First-principles data

Formula  Space group  System  Theory  Remark  Result  observed
body-centered cubic Rb  -  +3% [001] uniaxial strain  RPBE  -  average volume per atom 100 Å³ per atom  unstrained Rb (Im-3m): volume 88.56 Å³/atom (90 K, diffraction)
Cu2 In1 O4 Sc1  C2/m  -1.5% (010) biaxial strain  SevenNet-l3i5 (machine-learned potential)  -  average volume per atom 13 Å³ per atom  -
Sc  Fm-3m  -  DFT-PBE  -  electronic density of states near the Fermi level (within about 0.2 eV) 1.989 states/eV per atom; Fermi velocity averaged over the Fermi surface 2.545 10⁵ m/s; structural energy difference ΔE relative to the hcp phase 48.18 meV atom⁻¹  -
Mo1 N4 Ti2 Zr1  P4/mmm  -  DFT-PBEsol  -  electronic density of states near the Fermi level (within about 0.2 eV) 0.499 states/eV per atom  -
HfAg5Sn2  Pmm2  +2% biaxial strain in the (100) plane  DFT (r2SCAN)  -  electronic density of states near the Fermi level (within about 0.2 eV) 0.354 states/eV per atom; strain energy per atom 5.772 meV atom⁻¹; average in-plane normal stress (+ tensile, − compressive) 2.365 GPa  -
Al1 In2 Sb3  P3m1  +2% [11-20] uniaxial strain  PBE0  -  calculated band-gap energy 1.6 eV  -
Sc4Ga3BN8  Pm  -  DFT-PBE  -  calculated band-gap energy 1.9 eV  -
Sn3 Sr1  Pm-3m  -  DFT-PBEsol  -  average volume per atom 27 Å³ per atom  -
O4 Sc1 Ta1  P-4m2  keeping the AlTaO<sub>4</sub> lattice  rev-vdW-DF2  -  calculated smallest valence-to-conduction band gap at the same k-point 3.040 eV  -
fluorite-type SnO<sub>2</sub>  Fm-3m  -  PET-OMat-S (machine-learned potential)  -  G<sub>H</sub> 44.00 GPa; VRH Young's modulus 121.8 GPa; single-crystal elastic constant C11 433.6 GPa; single-crystal elastic constant C12 45.90 GPa; single-crystal elastic constant C44 4.67 GPa; Hill-averaged Poisson ratio 0.384  SnO2 (P42/mnm): shear modulus 98 GPa (polycrystal, 293 K), Young's modulus 236 GPa (298 K), Poisson's ratio 0.29 (298 K)
Co1 S2  Pa-3  -  DFT-PBEsol  -  volumetric mass density 5.180 g/cm^3; ⟨d<sub>NN</sub>⟩ 2.219 Å; cell parameter a 5.404 Å; mean distance d<sub>avg</sub> of the 6 nearest atoms from the Co site 2.253 Å  density 4.732 g/cm³, a = 5.535 Å
Al5 In1 N6  P3m1  -  DFT-PBEsol  -  average electron effective mass 0.36 m_e  -
FeNiO2  P3m1  -3.6% biaxial strain in the (0001) plane  DFT-PBE  -  average in-plane normal stress (+ tensile, − compressive) -3.282 GPa  -
C14 Laves phase CaLi<sub>2</sub>  -  -  DFT-PBEsol  -  average volume per atom 27 Å³ per atom  volume 28.97 Å³/atom (diffraction)
ordered CdS<sub>0.5</sub>Se<sub>0.5</sub>  P3m1  -  PET-OMAD-S (machine-learned potential)  -  average volume per atom 26 Å³ per atom  -
Al1 Ga2 P3  P3m1  +1.2% (0001) biaxial strain  PBE+D4  -  strain energy per atom 3.505 meV atom⁻¹; average in-plane normal stress (+ tensile, − compressive) 2.273 GPa  -
Al3 B1 N6 Y2  Cm  -  DFT-PBE  -  smallest first-neighbour distance of aluminum 1.853 Å; maximum distance from Al to its first-shell neighbors 2.016 Å  -
As2 In3 Sb1  I-4m2  -  DFT-PBE  -  average volume per atom 32 Å³ per atom  -
Au1 Cr2 Ga1 O4  C2/m  -2% (001) biaxial strain  DFT-PBEsol  not the ground state  average volume per atom 11 Å³ per atom  -
Cr1 Hf2 N3  P-3m1  -  DFT-PBE  not the ground state  magnetic moment 0.3 μB/atom  -
Ba1 Te1  Fm-3m  keeping the SrTe lattice  PBEsol0  -  calculated smallest valence-to-conduction band gap at the same k-point 2.854 eV  -
ordered Mg<sub>0.5</sub>Zn<sub>0.5</sub>O  P4/mmm  +1.5% (001) biaxial strain  DFT-PBEsol  -  strain component in the direction normal to (001) -1.238 %  -
Co1 Ge2 Ir1  P2<sub>1</sub>  -  DFT-PBE  -  heat of formation -0.2 eV atom⁻¹  -
anti-CdCl2-type Cs<sub>2</sub>O  -  +2.4% biaxial strain in (0001), no Poisson relaxation  DFT-PBEsol  without LO-TO splitting  ω<sub>max</sub>(Γ) 273 cm-1  -